Calculated properties

| crystal | symmetry | system | experiment | functional | volume [Å³/atom] |
|---|---|---|---|---|---|
| CoBiS | Pmn2_1, #31 | - | - | r2SCAN-L | 18.5 |
| Cu3AsS4 | P-43m, #215 | biaxial ε∥ = +1.6%, (001) plane | unstrained Cu3AsS4 (Pmn21): volume 18.27 Å³/atom (diffraction) | DFT (PBEsol) | 18.0 |
| LaTlO3 | P63/mmc | - | - | SevenNet-0 (machine-learned potential) | 16.9 |
| V3Fe | Pm-3n, #223 | biaxial ε∥ = -0.75%, (001) plane | - | HSE06 hybrid DFT | 11.9 |
| InGaPAs | Pmc21 | - | - | r2SCAN meta-GGA | 24.2 |
| TaCr2Mn | F-43m, #216 | biaxial ε∥ = +2.4%, (111) plane | - | AM05 | 12.7 |
| MgCu | Cmcm, #63 | - | - | MS0 | 15.7 |
| Mg2TeS | Cm, #8 | - | - | PET-OMat-S (machine-learned potential) | 28.2 |
| calcium wolframate (CaWO4) | P2/c, #13 | - | CaWO4 (I41/a): volume 13.02 Å³/atom (298 K, diffraction) | HSE06 hybrid DFT | 12.9 |
| RbYS2 | R-3m | - | volume 26.95 Å³/atom (302 K, diffraction) | DFT-LDA | 25.4 |
| KAgSe | P4/nmm, #129 | - | volume 25.84 Å³/atom (diffraction) | HSE06 hybrid DFT | 26.5 |
| Cs2PdF6 | P-3m1, #164 | pressure: 20 GPa | Cs2PdF6 (Fm-3m) at ambient pressure: volume 20.25 Å³/atom (diffraction) | PET-MAD-S 1.6 (machine-learned potential) | 13.5 |